{"compound": "tetragonal CaSr3F8", "space_group": "No. 139", "method": "HSE12s", "remark": "without LO-TO splitting", "highest optical phonon frequency at Γ [cm⁻¹]": 371}
{"compound": "rock-salt CsF", "system": "(001) biaxial strain, ε = +2.25%", "measured": "unstrained CsF (Fm-3m): band gap 10.0 eV", "method": "GW (G₀W₀@PBE)", "theoretical VBM–CBM gap [eV]": 7.98}
{"compound": "tetragonal ZnMg5Se", "space_group": "No. 123", "method": "r2SCAN+rVV10", "formation energy per atom [eV per atom]": -0.16}
{"compound": "B2 ZnMn", "system": "keeping the MnAl lattice", "method": "WC", "magnetization M [μB per atom]": 1.49}
{"compound": "trigonal TaWSi2C4", "space_group": "No. 156", "method": "rev-vdW-DF2", "DOS near E_F (about ±0.2 eV) [states/eV per atom]": 0.335}
{"compound": "monoclinic In3Sc6PN2", "space_group": "No. 12", "method": "PET-OMat-S (machine-learned potential)", "polycrystalline shear wave velocity [km/s]": 3.299, "θ_D from the mean sound velocity [K]": 408.4}
{"compound": "SrPd3Au2", "space_group": "Cmmm", "method": "HSE06", "remark": "doubtful: the average over energy may be far from the value at the Fermi level itself, and can even change the other way", "DOS near E_F (about ±0.4 eV) [states/eV per atom]": 0.357}
{"compound": "MgHg2Te3", "space_group": "Imm2", "system": "at 2 GPa", "method": "PBEsol+D3(BJ)", "mean atomic volume [Å³/atom]": 32.0}
{"compound": "In4N2PSb", "space_group": "P3m1", "method": "r2SCAN", "formation energy per atom [eV per atom]": 0.07}
{"compound": "ZnCd2Se3", "space_group": "P3m1", "system": "-1% uniaxial strain along [0001]", "method": "PBEsol", "mean atomic volume [Å³/atom]": 26.0}
{"compound": "rhombohedral AlGaO3", "space_group": "No. 160", "method": "PBEsol+D3", "mean atomic volume [Å³/atom]": 10.4}
{"compound": "orthorhombic Ti2PbCaO6", "space_group": "No. 25", "method": "MACE-MPA-0 (machine-learned potential)", "formation energy per atom [eV per atom]": -2.88}
{"compound": "tetragonal TiSiC2", "space_group": "No. 115", "system": "external pressure of 15 GPa", "method": "HLE17", "theoretical VBM–CBM gap [eV]": 0.84}
{"compound": "Ga4BAs4Sb", "space_group": "R3m", "method": "r2SCAN", "lattice parameter a [Å]": 3.964, "c [Å]": 48.79, "density [g/cm^3]": 5.336, "average nearest-neighbor distance [Å]": 2.365}
{"compound": "hexagonal Sn2Al3RuY3", "space_group": "No. 189", "method": "MACE-MPA-0 (machine-learned potential)", "elastic stiffness c44 [GPa]": 67.99, "ν_VRH": 0.247, "longitudinal sound velocity v_l (polycrystalline) [km/s]": 4.892, "polycrystalline shear wave velocity [km/s]": 2.836, "θ_D from the mean sound velocity [K]": 334.2}
{"compound": "trigonal Al6PAs4Sb", "space_group": "No. 156", "system": "keeping the Ga6PAs4Sb lattice", "method": "HSE06", "theoretical E_g (direct) [eV]": 1.273}
{"compound": "Ba2SrMg2Sb4", "space_group": "C2/m", "system": "on the lattice of Ba2SrMg2As4", "method": "PBEsol", "wavenumber of the lowest-lying optical phonon at the Brillouin zone centre (negative if imaginary) [cm⁻¹]": 67.81}
{"compound": "trigonal Th2As2Se", "space_group": "No. 164", "method": "SevenNet-0 (machine-learned potential)", "mean atomic volume [Å³/atom]": 27.6}
{"compound": "tetragonal Zn2PdMo", "space_group": "No. 123", "system": "keeping the NbPdZn2 lattice", "method": "PBEsol", "remark": "doubtful: it relaxed to a cell whose proportions differ from the given one's by over 8%", "(ρλ)_ab [10⁻¹⁶ Ω m²]": 8.617, "ρ_0 × λ (∥ c) [10⁻¹⁶ Ω m²]": 10.70}
{"compound": "orthorhombic tridymite (SiO2)", "space_group": "No. 20", "system": "-1% [001] uniaxial strain", "measured": "unstrained SiO2 (rutile (stishovite), P42/mnm): highest zone-centre phonon 967 cm⁻¹ (Raman scattering)", "method": "r2SCAN", "remark": "without LO-TO splitting", "highest optical phonon frequency at Γ [cm⁻¹]": 1261}
{"compound": "monoclinic Li4H2O2BrCl", "space_group": "No. 6", "method": "EV93", "m_e* [mₑ]": 0.54}
{"compound": "orthorhombic CdPt3", "space_group": "No. 65", "method": "PBEsol", "mean atomic volume [Å³/atom]": 15.7}
{"compound": "hexagonal In2Ni4ScLa", "space_group": "No. 187", "method": "HSE06", "DOS near E_F (about ±0.2 eV) [states/eV per atom]": 0.461, "G_Hill [GPa]": 30.22, "VRH Young's modulus [GPa]": 81.68, "elastic stiffness c11 [GPa]": 151.2, "elastic stiffness c12 [GPa]": 94.22, "elastic stiffness c13 [GPa]": 57.21}
{"compound": "BaNa2La", "space_group": "P4/mmm", "method": "r2SCAN", "wavenumber of the lowest-lying optical phonon at the Brillouin zone centre (negative if imaginary) [cm⁻¹]": 27.27}
{"compound": "monoclinic Nb2O5", "space_group": "No. 12", "measured": "Nb2O5 (B, C2/c): refractive index 2.64 (at 632.8 nm)", "method": "SOGGA11", "remark": "doubtful: it relaxed to a cell whose proportions differ from the given one's by over 8%", "wavenumber of the lowest-lying optical phonon at the Brillouin zone centre (negative if imaginary) [cm⁻¹]": 106.7, "direction-averaged optical dielectric constant": 3.954, "mean long-wavelength refractive index": 1.988}
{"compound": "cubic IrTaGe", "space_group": "No. 216", "method": "PBEsol", "ν_VRH": 0.334, "longitudinal sound velocity v_l (polycrystalline) [km/s]": 4.822, "polycrystalline shear wave velocity [km/s]": 2.410, "θ_D from the mean sound velocity [K]": 309.3, "orientationally averaged effective hole mass (harmonic average) [mₑ]": 0.649}
{"compound": "tetragonal Ru2MnHf", "space_group": "No. 123", "method": "PBEsol", "magnetization M [μB per atom]": 0.83}
{"compound": "trigonal ZnBa2H6", "space_group": "No. 164", "method": "PBEsol", "low-frequency dielectric constant": 15.6}
{"compound": "monoclinic NbP2", "space_group": "No. 12", "method": "r2SCAN", "wavenumber of the lowest-lying optical phonon at the Brillouin zone centre (negative if imaginary) [cm⁻¹]": 174.1}
{"compound": "tetragonal Al2ZnSc3", "space_group": "No. 123", "system": "(110) biaxial strain, ε = +1.5%", "method": "r2SCAN", "DOS near E_F (about ±0.2 eV) [states/eV per atom]": 0.509, "ΔE vs. the undeformed cell [meV atom⁻¹]": 4.998, "mean biaxial stress (tension positive) [GPa]": 2.755}
{"compound": "D022 Ni3V", "method": "HSE06", "formation energy per atom [eV per atom]": -0.12}
{"compound": "CuGePSe", "space_group": "R3m", "method": "revTPSS", "remark": "doubtful: it includes the strain energy of another functional's geometry", "formation energy per atom [eV per atom]": -0.07}